According to r2SCAN+rVV10, CoGaTaS5 [#156] (remark: the magnetic order is undecided) has a maximum on-site magnetic moment of 0.21 μB, a μ_0M_s of 0.04 T, an absolute value of the spin polarization at EF of 41 % and a FM stabilisation energy against the most favourable competing order of 0.0 meV per magnetic atom. According to r²SCAN, FeGa2Sn [P42/mnm] has a maximum on-site magnetic moment of 1.26 μB, a μ_0M_s of 0.16 T, an absolute value of the spin polarization at EF of 100 % and a FM stabilisation energy against the most favourable competing order of 18 meV per magnetic atom. According to r²SCAN, CuFeO(AsO4) [#62] has a maximum on-site magnetic moment of 3.69 μB, a μ_0M_s of 0.00 T and a FM stabilisation energy against the most favourable competing order of -93 meV per magnetic atom. At the r2SCAN+U+rVV10 level, Bi2NiO5 [#2] shows a maximum on-site magnetic moment of 1.66 μB, a μ_0M_s of 0.00 T and a FM stabilisation energy against the most favourable competing order of -53 meV per magnetic atom. At the r2SCAN+U level, CaFeRuO4 [P21/c] shows a maximum on-site magnetic moment of 3.89 μB, a μ_0M_s of 0.00 T and a FM stabilisation energy against the most favourable competing order of -32 meV per magnetic atom. According to r²SCAN, MnScN2 [#164] has a maximum on-site magnetic moment of 1.98 μB, a μ_0M_s of 0.00 T and a FM stabilisation energy against the most favourable competing order of -13 meV per magnetic atom. In the lab, CoPd (alloy, Fm-3m) shows a saturation moment per atom of 1.165 μB (magnetic induction). In the lab, CoPd (phase not stated) shows an ordered moment of 2 μB (for Co, neutron diffraction). According to OFR2, CoPd [#187] has a maximum on-site magnetic moment of 2.01 μB, a μ_0M_s of 1.00 T, an absolute value of the spin polarization at EF of 72 % and a FM stabilisation energy against the most favourable competing order of 136 meV per magnetic atom. According to r2SCAN+rVV10, CuAuO(SeO3) [#14] has a maximum on-site magnetic moment of 0.58 μB, a μ_0M_s of 0.00 T and a FM stabilisation energy against the most favourable competing order of -58 meV per magnetic atom. According to r²SCAN, Li15PdTe8 [F-43m] has a maximum on-site magnetic moment of 0.45 μB, a μ_0M_s of 0.02 T, an absolute value of the spin polarization at EF of 92 % and a FM stabilisation energy against the most favourable competing order of 15 meV per magnetic atom. According to r²SCAN, SrInRuO5 [#12] has a maximum on-site magnetic moment of 1.59 μB, a μ_0M_s of 0.00 T and a FM stabilisation energy against the most favourable competing order of -15 meV per magnetic atom. According to r2SCAN+U+rVV10, La2Cu3O6 [#35] has a maximum on-site magnetic moment of 0.61 μB, a μ_0M_s of 0.00 T and a FM stabilisation energy against the most favourable competing order of -4 meV per magnetic atom. According to r2SCAN+rVV10, Cu4AuPO4 [#2] (remark: the magnetic order is undecided) has a maximum on-site magnetic moment of 0.42 μB, a μ_0M_s of 0.00 T, an absolute value of the spin polarization at EF of 0.00 % and a FM stabilisation energy against the most favourable competing order of -2 meV per magnetic atom. At the r²SCAN level, Na3Cu4O8 [#12] (remark: the magnetic order is undecided) shows a maximum on-site magnetic moment of 0.11 μB, a μ_0M_s of 0.07 T and an absolute value of the spin polarization at EF of 97 %. According to r²SCAN, AgCo3Ru4O12 [#204] has a maximum on-site magnetic moment of 1.81 μB, a μ_0M_s of 0.00 T and an absolute value of the spin polarization at EF of 99 %. Measurements on CrB2 (hexagonal C32 (AlB2-type), P6/mmm) find an ordered moment of 0.5 μB (single crystal, for Cr, neutron scattering). At the r²SCAN level, CrB2 [#166] shows a maximum on-site magnetic moment of 1.83 μB, a μ_0M_s of 0.00 T, an absolute value of the spin polarization at EF of 0.00 % and a FM stabilisation energy against the most favourable competing order of -38 meV per magnetic atom. According to r2SCAN+U, Fe4Mo3O14 [#121] has a maximum on-site magnetic moment of 3.93 μB, a μ_0M_s of 0.00 T and a FM stabilisation energy against the most favourable competing order of -158 meV per magnetic atom. At the HSE06 level, alpha-Sr2VO4 [#139] shows a maximum on-site magnetic moment of 0.76 μB and a μ_0M_s of 0.00 T. According to r2SCAN+rVV10, Fe4SnSe3S2 [#1] has a maximum on-site magnetic moment of 3.01 μB and a FM stabilisation energy against the most favourable competing order of -343 meV per magnetic atom. According to r²SCAN, BeMnS2 [#160] has a maximum on-site magnetic moment of 3.98 μB, a μ_0M_s of 0.00 T and a FM stabilisation energy against the most favourable competing order of -214 meV per magnetic atom. According to r2SCAN+rVV10, Cu4CrSe5 [#10] (remark: the magnetic order is undecided) has a maximum on-site magnetic moment of 2.95 μB, a μ_0M_s of 0.17 T, an absolute value of the spin polarization at EF of 9 % and a FM stabilisation energy against the most favourable competing order of 0.0 meV per magnetic atom. At the GGA-PBEsol level, Sr4CoPd3As4 [P63/mmc] shows a maximum on-site magnetic moment of 1.29 μB, a μ_0M_s of 0.09 T, an absolute value of the spin polarization at EF of 45 % and a FM stabilisation energy against the most favourable competing order of 25 meV per magnetic atom. According to r2SCAN+rVV10, FeTa3N6 [#12] has a maximum on-site magnetic moment of 3.22 μB, a μ_0M_s of 0.00 T, an absolute value of the spin polarization at EF of 0.00 % and a FM stabilisation energy against the most favourable competing order of -194 meV per magnetic atom. At the r²SCAN level, CuHgO2 [#14] shows a maximum on-site magnetic moment of 0.60 μB, a μ_0M_s of 0.00 T and a FM stabilisation energy against the most favourable competing order of -27 meV per magnetic atom. According to r2SCAN+rVV10, NaMgAlIrO6 [#149] (remark: the magnetic order is undecided) has a maximum on-site magnetic moment of 1.15 μB and a μ_0M_s of 0.00 T. According to r2SCAN+U, Fe6In7GaO21 [#176] has a maximum on-site magnetic moment of 3.88 μB, a μ_0M_s of 0.00 T and a FM stabilisation energy against the most favourable competing order of -169 meV per magnetic atom. At the r²SCAN level, Nd2PdPb [#62] (remark: 4f moments left out; the magnetic order is undecided) shows a maximum on-site magnetic moment of 0.07 μB, a μ_0M_s of 0.04 T, an absolute value of the spin polarization at EF of 32 % and a FM stabilisation energy against the most favourable competing order of 3 meV per magnetic atom. At the r²SCAN level, Ti5Co5Sn2C3 [#139] (remark: the magnetic order is undecided) shows a maximum on-site magnetic moment of 1.28 μB, a μ_0M_s of 0.00 T, an absolute value of the spin polarization at EF of 0.00 % and a FM stabilisation energy against the most favourable competing order of -18 meV per magnetic atom. According to r2SCAN+rVV10, NiSnSb2S6 [#14] has a maximum on-site magnetic moment of 1.39 μB, a μ_0M_s of 0.00 T and a FM stabilisation energy against the most favourable competing order of -19 meV per magnetic atom. At the r2SCAN+U level, SrLaFeReO6 [#123] shows a maximum on-site magnetic moment of 3.85 μB, a μ_0M_s of 0.00 T and a FM stabilisation energy against the most favourable competing order of -324 meV per magnetic atom. At the r²SCAN level, Fe2CuGe [#193] shows a maximum on-site magnetic moment of 2.71 μB, a μ_0M_s of 1.23 T, an absolute value of the spin polarization at EF of 28 % and a FM stabilisation energy against the most favourable competing order of 28 meV per magnetic atom. At the r²SCAN level, Sc4MoN4 [P4/nmm] (remark: the magnetic order is undecided) shows a maximum on-site magnetic moment of 0.17 μB, a μ_0M_s of 0.00 T, an absolute value of the spin polarization at EF of 0.00 % and a FM stabilisation energy against the most favourable competing order of -2 meV per magnetic atom. At the r²SCAN level, SrSmCrRuO6 [#4] (remark: 4f moments left out) shows a maximum on-site magnetic moment of 2.27 μB, a μ_0M_s of 0.00 T and a FM stabilisation energy against the most favourable competing order of -50 meV per magnetic atom.